Calculated properties

B1 lithium chloride, (001)-plane biaxial strain: +3.6% / GGA-PBEsol / volume 17.0 Å³/atom [experimental value: unstrained LiCl (Fm-3m): volume = 17.00 Å³/atom (diffraction)]
hcp zirconium, under 3 GPa pressure / GGA-PBE / volume 22.6 Å³/atom [experimental value: Zr (P63/mmc) at ambient pressure: volume = 23.28 Å³/atom (diffraction)]
Zn2STe [P3m1], -1% biaxial strain in the (0001) plane / GGA-PBEsol / volume 23.1 Å³/atom
BaAlGe [I41md] / PET-OMat-S (machine-learned potential) / volume 28.5 Å³/atom
Mo1 Nb1 [Pm-3m] / GGA-PBEsol / volume 16.3 Å³/atom
HfSnSe4 [I-4] / GGA-PBEsol / volume 30.2 Å³/atom
Cd1 Pb2 Te3 [P-3m1] / DFT-LDA / volume 30.0 Å³/atom
Al1 In2 P3 [Imm2] / GGA-PBEsol / volume 23.6 Å³/atom
Hf1 N2 W1 [P-6m2] / GGA-PBEsol / volume 10.8 Å³/atom
4H-Ag [P63/mmc], -1.5% biaxial strain in the (0001) plane / EAM (force field) / volume 16.9 Å³/atom [experimental value: unstrained Ag (P63/mmc): volume = 18.04 Å³/atom (diffraction)]
bromellite (beryllium oxide) / PET-OMAD-S (machine-learned potential) / volume 6.9 Å³/atom [experimental value: volume = 6.90 Å³/atom (diffraction)]
ordered Sn0.5Ge0.25Si0.25 [P-4m2] / r²SCAN / volume 27.9 Å³/atom
zinc-blende InP [F-43m] / DFT-LDA / volume 24.7 Å³/atom [experimental value: volume = 25.27 Å³/atom (diffraction)]
wurtzite gallium nitride, (0001)-plane biaxial strain: +1.5% / GFN1-xTB (tight binding) / volume 13.3 Å³/atom [experimental value: unstrained GaN (P63mc): volume = 11.52 Å³/atom (diffraction)]
hcp Hf [P63/mmc], at 4 GPa / GGA-PBE / volume 21.7 Å³/atom [experimental value: Hf (P63/mmc) at ambient pressure: volume = 22.38 Å³/atom (diffraction)]
T2-MgAl2C2, (11-20)-plane biaxial strain: +1.6% / GGA-PBEsol / volume 11.7 Å³/atom [experimental value: unstrained MgAl2C2 (P-3m1): volume = 11.49 Å³/atom (298 K, diffraction)]
Al1 B1 Ga2 N4 [P-42m], (001)-plane biaxial strain: +0.75% / GGA-PBEsol / volume 9.7 Å³/atom
layered LCO [R-3m], under 1.5 GPa pressure / PBE+U / volume 8.2 Å³/atom [experimental value: LiCoO2 (R-3m) at ambient pressure: volume = 8.04 Å³/atom (298 K, diffraction)]
Al2 As3 In1 [P3m1] / GFN1-xTB (tight binding) / volume 23.1 Å³/atom
SnSi5 [I-4m2], -1.5% biaxial strain in the (001) plane / PET-MAD-S 1.6 (machine-learned potential) / volume 21.9 Å³/atom
MgGa2GeN4 [I-4] / PET-OMAD-S (machine-learned potential) / volume 11.5 Å³/atom
wurtzite AlN [P63mc], +1% biaxial strain in the (0001) plane / r2SCAN+rVV10 / volume 10.5 Å³/atom [experimental value: unstrained AlN (P63mc): volume = 10.43 Å³/atom (diffraction)]
CaGaGeH [P3m1] / PET-OMAD-S (machine-learned potential) / volume 16.9 Å³/atom [experimental value: volume = 17.90 Å³/atom (diffraction)]
Al3 Co1 Ni1 Pt1 [P4mm] / GGA-PBEsol / volume 12.4 Å³/atom